Calculated properties

WC gives PbSi2N4 (Pm) (remark: doubtful) a directional harmonic mean hole mass ⟨1/m_h*⟩⁻¹ of 1.875 m_0.

MACE-MPA-0 (machine-learned potential) gives FeBiO₃ (R3m) (at 8 GPa) a V/N of 13 Å^3/atom. When FeBiO3 (R3c) at ambient pressure is measured, the volume is 12.46 Å³/atom (298 K, diffraction).

PBEsol gives 2H-LiNbS2 (P63/mmc) (-2.4% uniaxial strain along [11-20]) an avg. transverse strain ε_T of 0.547 %.

PET-OMAD-S (machine-learned potential) gives ferroelectric LiNbO3 (R3c) a shear modulus (VRH average) of 68.97 GPa, a Young's modulus E in the Hill approximation of 171.3 GPa, a stiffness matrix element C11 of 201.1 GPa, a stiffness matrix element C12 of 49.80 GPa, a stiffness matrix element C13 of 67.76 GPa and a stiffness matrix element C33 of 226.4 GPa. In the lab, it shows a shear modulus of 66.86 GPa (trigonal, single crystal, 298 K, Hill average of single-crystal constants, adiabatic, ultrasonic pulse), a Young's modulus of 170 GPa, a C11 of 201.8 GPa (single crystal, congruent composition), a C12 of 53 GPa (trigonal, single crystal, 298 K), a C13 of 74.9 GPa (single crystal, congruent composition) and a C33 of 245 GPa (single crystal).

GFN1-xTB (tight binding) predicts that In2AlP3 (I-4m2) (remark: without LO-TO splitting) has a top zone-centre optical mode of 365 cm^-1.

PBE gives chalcopyrite MgSiAs₂ (I4̄2d) a ΔE_f of -0.3 eV/atom.

PBEsol predicts that Fe3Co6InAl2 (Immm) (-1.2% biaxial strain in the (001) plane) has a maximum first-shell bond length around indium of 2.852 angstrom and an out-of-plane strain ε_⊥ for the (001) orientation of 0.827 %.

PBEsol gives Ti2Ga2SnGe (P4mm) (-3.6% biaxial strain in the (001) plane) an out-of-plane strain ε_⊥ for the (001) orientation of 1.841 %.

PET-MAD-S 1.6 (machine-learned potential) gives Zn₂Hg₃MgS₆ (P3m1) a shear modulus (VRH average) of 18.91 GPa, a Young's modulus E in the Hill approximation of 51.40 GPa, a stiffness matrix element C11 of 82.90 GPa, a stiffness matrix element C12 of 48.90 GPa, a stiffness matrix element C13 of 44.05 GPa and a stiffness matrix element C33 of 109.6 GPa.

PBEsol predicts that VZrCN (P4/mmm) (on the lattice of ZrNbCN) (remark: doubtful) has a largest local spin magnetic moment μ_spin of 0.534 Bohr magnetons.

LDA predicts that AlGa₂SbAs₂ (Cm) (-1% biaxial strain in the (001) plane) has a directional harmonic mean hole mass ⟨1/m_h*⟩⁻¹ of 0.112 m_0, a strain energy E_s of 1.925 meV per atom and a mean in-plane stress (negative in compression) of -1.301 GPa.

PBEsol predicts that C15 ZrMo2 (Fd-3m) (-0.8% biaxial strain in the (001) plane) has a V/N of 18 Å^3/atom. Measurements on unstrained ZrMo2 (Fd-3m) find a volume of 17.92 Å³/atom (diffraction).

PBEsol gives B1 LaSb a V/N of 34 Å^3/atom. Experiment gives it a volume of 34.35 Å³/atom (diffraction).

r2SCAN gives alpha-SeBr (at 4 GPa) an effective mass of electrons of 0.37 m_0.

LDA predicts that tetragonal BiOCl (-1% uniaxial strain along [001]) has a strain energy E_s of 0.308 meV per atom and a σ_uniaxial (tensile > 0) of -0.541 GPa.

r2SCAN gives AlInNi₂ (P4/mmm) a N(E) within ~0.2 eV of E_F of 0.429 states/eV per atom and a Fermi velocity averaged over the Fermi surface of 7.187 10⁵ m/s.

LDA predicts that a two-dimensional crystal of CuLiBr₂ (+1% uniaxial strain in its plane, at right angles to a shortest lattice vector, other dimensions held) (remark: doubtful: the reference from which the result counts may be unsound) has a conduction band minimum below the vacuum level of 3.2 eV.

rVV10 predicts that ReTe₂ (Pa3̄) has a V/N of 24 Å^3/atom.

PBEsol gives Al₂NaKTe₄ (I422) a directional harmonic mean hole mass ⟨1/m_h*⟩⁻¹ of 0.529 m_0, a shear modulus (VRH average) of 13.44 GPa, a Young's modulus E in the Hill approximation of 33.78 GPa, a stiffness matrix element C11 of 33.41 GPa and a stiffness matrix element C12 of 18.07 GPa.

PBE+U predicts that CoInF₄ (P2₁/c) has a ΔE_f of -2.3 eV/atom.

PBEsol gives baddeleyite-type NbNO a lattice constant a of 4.951 angstrom, a b of 5.019 angstrom, a c lattice constant of 5.167 angstrom, a ρ of 6.456 g/cc, a nearest-neighbor distance averaged over all atoms of 2.004 angstrom and a conventional unit cell angle β of 99.93 degrees. Measurements on it find a = 4.97, b = 5.033, c = 5.193 Å (298 K, X-ray diffraction, on the paper's own axes).

PBEsol gives WF₃ (R3̄c) a ρ of 6.348 g/cc, a nearest-neighbor distance averaged over all atoms of 2.018 angstrom, a lattice constant a of 5.358 angstrom, a c lattice constant of 15.21 angstrom and a ⟨d_NN⟩ (W site, 6-fold coordination) of 2.018 angstrom.

PBE+D3(BJ) gives PtVS₄ (C2/m) a ⟨d_NN⟩ (S site, 3-fold coordination) of 2.387 angstrom.

PBE gives MgHg4Se5 (I-4m2) a V/N of 30 Å^3/atom.

r2SCAN+rVV10 predicts that PtTi₂S₂Se₄ (P3m1) has a N(E) within ~0.2 eV of E_F of 0.190 states/eV per atom.

PBEsol predicts that Ni₉Fe₂Mn (P4/mmm) has a magnetic moment of 1.2 Bohr magnetons per atom.

PBE+D3(BJ) gives SnHgN₂ (P6̄m2) a ΔE_f of 1.1 eV/atom.

PBE predicts that TaLaO₄ (I4̄m2) has a calculated direct band gap of 2.969 eV.

PBEsol predicts that hcp Os (+0.75% biaxial strain in the (0001) plane) has a V/N of 14 Å^3/atom. In the lab, unstrained Os (P63/mmc) shows a volume of 13.98 Å³/atom (diffraction).

HSE06 predicts that SnTiCa₂O₆ (P4/mmm) (on the lattice of Pb2TiSnO6) has a calculated band-gap energy of 3.2 eV.

r2SCAN gives Pb₅C₂Ge₂Sn (R3m) a V/N of 26 Å^3/atom.

PBE gives TiYLa₂O₆ (P4/mmm) (at 8 GPa) a lattice constant a of 4.123 angstrom, a c lattice constant of 8.009 angstrom, a ρ of 6.228 g/cc, a nearest-neighbor distance averaged over all atoms of 2.148 angstrom and a ⟨d_NN⟩ (Y site, 6-fold coordination) of 2.090 angstrom.